Computed values

Formula & Symmetry & System & Functional & Remark & Result & observed \\
\hline
monoclinic Nb$_3$Ta$_2$HfN$_6$ & No. 6 & - & r²SCAN & - & mean density of states in a window of roughly ±0.4 eV centred on E$_F$ 0.261 states/eV per atom & - \\
monoclinic SnSi$_4$C$_3$Ge$_2$ & No. 8 & neutral V$_{\mathrm{Si}}$ defect (site 3 of 4), 30-atom cell, μ$_i$ = μ$_i$(pure element) & WC & doubtful: it includes the strain energy of another functional's geometry & E$_f$ 4.88 eV & - \\
trigonal Ge$_2$P$_2$Te & No. 164 & two-dimensional (2D) nanosheet, 2-layer slab & GGA-PBEsol & - & mean density of states in a window of roughly ±0.2 eV centred on E$_F$ 0.381 states/eV per atom & - \\
orthorhombic ordered Cd$_{0.5}$Zn$_{0.5}$O & No. 31 & neutral Cu$_{\mathrm{i}}$ defect, calculated in a cell of 32 atoms & GGA-PBEsol & - & maximum host-atom displacement Δr$_{max}$ 0.765 angstrom & - \\
C15 ZrMo2 & Fd-3m & neutral Zr vacancy, 24-atom cell & r2SCAN+rVV10 & - & mean density of states in a window of roughly ±0.4 eV centred on E$_F$ 0.789 states/eV per atom & - \\
orthorhombic CrCS & No. 31 & - & SevenNet-l3i5 (machine-learned potential) & doubtful: it relaxed to a cell whose proportions differ from the given one's by over 8% & softest optical mode frequency at q = 0 (negative if unstable) 125.3 cm-1 & - \\
(110)-oriented rock-salt lithium chloride surface & - & thickness t = 3.6 Å & GGA-PBEsol & - & surface energy γ 0.28 J/m² & - \\
CuNi3 & Pm-3m & - & GGA-PBEsol & - & density 9.409 g/cm³; average nearest-neighbor distance ⟨d$_{NN}$⟩ 2.464 angstrom; average distance d$_{avg}$ from Cu to the 12 nearest atoms 2.464 angstrom; average distance d$_{avg}$ from Ni to the 12 nearest atoms 2.464 angstrom & - \\
tetragonal Hf$_2$GeSiO$_8$ & No. 82 & - & r2SCAN+D3(BJ) & - & cell volume per atom 10.0 Å³/atom & - \\
(111)-oriented δ-titanium dihydride surface & No. 225 & thickness t = 7.7 Å & PW91 & - & theoretical E$_g$ 0.00 eV & bulk TiH2 (Fm-3m): band gap = 0 eV (metallic, no gap) \\
Si2CGe & Pmc21 & (110) surface, 6.0 Å film & GGA-PBE & - & average nearest-neighbor distance ⟨d$_{NN}$⟩ 1.974 angstrom; film thickness (nucleus to nucleus) 4.835 angstrom; minimum interatomic distance 1.782 angstrom & - \\
TaCu & R-3m & (10-10) surface, 6.5 Å film & PET-OMAD-S (machine-learned potential) & - & surface energy γ 2.01 J/m² & - \\
(110)-oriented tetragonal ZnPdTi$_2$ surface & No. 123 & thickness t = 6.8 Å & PET-OMAD-S (machine-learned potential) & - & surface energy γ 1.73 J/m² & - \\
Al5BN4P2 & P3m1 & neutral B interstitial, 36-atom cell & revTPSS & - & mean density of states in a window of roughly ±0.4 eV centred on E$_F$ 0.100 states/eV per atom & - \\
trigonal Zr$_2$HfS$_6$ & No. 164 & Bi$_{\mathrm{Hf}}$ defect, on 1 of 4 sublattice sites & HSE03 & doubtful: the moment doesn't fit the electron count, so bands are partly filled on this k-mesh & theoretical max. energy gap near E$_F$ 1.028 eV; theoretical E$_{LUMO}$ − E$_{HOMO}$ 0.000 eV; net spin magnetisation per cell 0.502 μ_B; largest local spin magnetic moment μ$_{spin}$ 0.042 μ_B & - \\
rhombohedral Nb$_4$LiK$_3$O$_{12}$ & No. 160 & - & GGA-PBEsol & - & reciprocal of the direction-averaged inverse hole effective mass 1.559 m_e; energy relative to the composition-weighted average of LiNbO$_3$ and KNbO$_3$ in their R3c forms 28.43 meV atom⁻¹ & - \\
orthorhombic VTi$_3$CN & No. 44 & - & optB88-vdW & doubtful: it includes the strain energy of another functional's geometry & E$_{form}$ -1.08 eV/atom & - \\
hexagonal dilithium peroxide & No. 194 & N$_{\mathrm{O}}$ defect, on 1 of 16 sublattice sites & revPBE+D3(BJ) & doubtful: it includes the strain energy of another functional's geometry & energy of substitution 3.05 eV & - \\
orthorhombic ordered Ni$_2$Ge$_{0.5}$Si$_{0.5}$ & No. 31 & - & PET-MAD-S 1.6 (machine-learned potential) & - & cell volume per atom 11.1 Å³/atom & - \\
rhombohedral ordered In$_{0.8}$Ga$_{0.2}$Sb & No. 160 & - & MACE-MPA-0 (machine-learned potential) & - & softest optical mode frequency at q = 0 (negative if unstable) 25.31 cm-1 & - \\
orthorhombic LiGaO$_2$ (lithium gallium oxide) & No. 33 & Zn$_{\mathrm{Li}}$ defect, on 1 of 8 sublattice sites & r²SCAN & - & unit cell dimension a 5.458 angstrom; cell length b 6.385 angstrom; cell parameter along the c axis 5.065 angstrom; mean distance between the dopant and its 4 nearest neighbours 2.001 angstrom; relative change in volume per atom 2.476 % & - \\
roquesite (copper indium disulfide) & - & Te$_{\mathrm{S}}$ defect, on 1 of 16 sublattice sites & PBE+D3 & doubtful: it includes the strain energy of another functional's geometry & energy of substitution 0.83 eV & - \\
trigonal Hg$_3$STe$_2$ & No. 156 & vanadium on the mercury site (next to 4 Te), on 1 of 12 sublattice sites & r²SCAN & doubtful: the moment doesn't fit the electron count, so bands are partly filled on this k-mesh & theoretical E$_{LUMO}$ − E$_{HOMO}$ 0.000 eV & - \\
V2NbN3 & P-62m & - & PET-OMat-S (machine-learned potential) & - & cell volume per atom 10.3 Å³/atom & - \\
(10$\bar{1}$0)-oriented NiAs-type PbPt surface & - & thickness t = 15.2 Å & LDA & doubtful: it includes the strain energy of another functional's geometry & surface energy γ 0.90 J/m² & - \\
triclinic GaIn$_5$As$_2$P$_4$ & No. 1 & - & r²SCAN & - & theoretical E$_g$ 0.78 eV & - \\
Pt2SSe2Te & P3m1 & - & GGA-PBE & doubtful: it includes the strain energy of another functional's geometry & E$_{form}$ -0.33 eV/atom & - \\
FeB-type TiSi & Pnma & Sb substituting for Si, 1 in 16 & r²SCAN & - & mean density of states in a window of roughly ±0.4 eV centred on E$_F$ 0.401 states/eV per atom & - \\
monoclinic MoW$_2$Si$_6$ & No. 12 & - & r2SCAN+SOC & - & mean density of states in a window of roughly ±0.2 eV centred on E$_F$ 0.071 states/eV per atom & - \\
orthorhombic Ag$_2$S (silver(I) sulfide) & No. 63 & (100) facet, thickness t = 4.6 Å & r²SCAN & doubtful: it includes the strain energy of another functional's geometry & surface energy γ 0.31 J/m² & - \\
delta-Ni2Al3 & P-3m1 & (0001) surface, 14.8 Å film & LDA & doubtful: the k-mesh, or the interpolation on it, may be too coarse & mean density of states in a window of roughly ±0.2 eV centred on E$_F$ 0.261 states/eV per atom & - \\
rhombohedral Fe$_2$O$_3$ (iron sesquioxide) & No. 167 & (0001) facet, thickness t = 6.6 Å & GGA-PBEsol & - & electron work function 4.09 eV & Fe2O3 (α, R-3c): work function = 4.5 eV (single crystal, (0001) face, ion-bombarded surface) \\